First-principles data

Cs₄RbAgO₂Te in P4/mmm, No. 123 was studied in MACE-MPA-0 (machine-learned potential), where its Voigt–Reuss–Hill shear modulus equals 7.98 GPa, its VRH Young's modulus equals 21.04 GPa, its elastic tensor component C11 equals 31.18 GPa, its elastic tensor component C12 equals 11.57 GPa, its elastic tensor component C13 equals 12.34 GPa and its elastic tensor component C33 equals 39.24 GPa.
TaNb₅Si₂ in P4̄m2, No. 115 was studied in AM05, where its E_form equals -0.43 eV atom⁻¹.
In the lab, unstrained PbO (Pbcm) shows a volume of 19.08 Å³/atom (diffraction). Within rVV10, β-lead(II) oxide (+0.5% biaxial strain in the (100) plane) is found to have a cell volume per atom of 20.1 A^3/atom.
Within PET-MAD-S 1.6 (machine-learned potential), Ti₂ZnGa₅ in Cmmm, No. 65 is found to have a Voigt–Reuss–Hill shear modulus of 66.80 GPa, a VRH Young's modulus of 162.8 GPa, a Poisson's ratio from the Hill-averaged bulk and shear moduli of 0.219, a longitudinal sound velocity v_l (polycrystalline) of 5.192 km/s, a speed of sound (shear waves, polycrystal) of 3.115 km/s and a θ_D from the mean sound velocity of 412.6 K.
Within WC, HfZrTi₂N₂ in Pm, No. 6 is found to have a density of states within about 0.2 eV of the Fermi energy of 0.490 states/eV per atom.
LiSb₃O₄F₂ in Amm2, No. 38 was studied in DFT (PBEsol), where its frequency of the lowest Γ-point optical mode (negative values denote imaginary frequencies) equals -109.3 cm⁻¹, its average high-frequency dielectric constant equals 4.244 and its directionally averaged long-wavelength refractive index equals 2.060.
In the lab, BI3 (P63/m) at ambient pressure shows a volume of 38.48 Å³/atom (diffraction). Within HSE06+D3, boron triiodide in P6₃/m, No. 176 (at 4 GPa) is found to have a cell volume per atom of 30.5 A^3/atom.
Within r2SCAN-L, Pt₃Zn in Cmmm, No. 65 is found to have a theoretical VBM–CBM gap of 0.00 eV.
Within PBEsol+D3(BJ), silver tetraiodozincate in I4̄, No. 82 is found to have an electron effective mass of 0.19 m₀.
Within r2SCAN meta-GGA, Ti₅Pt₃ in P4/mmm, No. 123 is found to have a cell volume per atom of 15.9 A^3/atom.
Within MACE-MPA-0 (machine-learned potential), Cu₇Ag in Fm3̄m, No. 225 is found to have a longitudinal sound velocity v_l (polycrystalline) of 4.547 km/s, a speed of sound (shear waves, polycrystal) of 2.245 km/s and a θ_D from the mean sound velocity of 320.3 K.
Within r2SCAN+D3(BJ)-ATM, Bi₃SbSe₂Te₄ in R3m, No. 160 (-1.5% uniaxial strain along [1-100]) is found to have a theoretical direct band gap of 0.742 eV.
In the lab, SnO2 (P42/mnm) shows a volume of 11.92 Å³/atom (diffraction). pyrite-type tin dioxide in Pa3̄, No. 205 was studied in rVV10, where its cell volume per atom equals 11.6 A^3/atom.
K₂CaZnSTe₂ in Cm, No. 8 was studied in DFT (PBEsol), where its frequency of the lowest Γ-point optical mode (negative values denote imaginary frequencies) equals 60.08 cm⁻¹, its average high-frequency dielectric constant equals 4.936 and its directionally averaged long-wavelength refractive index equals 2.222.
Within DFT (PBEsol), Hf3SnSe8 in P2 is found to have an E_form of -0.93 eV atom⁻¹.
HgTlAlSeTe₃ in P1, No. 1 was studied in TM, where its cell volume per atom equals 31.7 A^3/atom.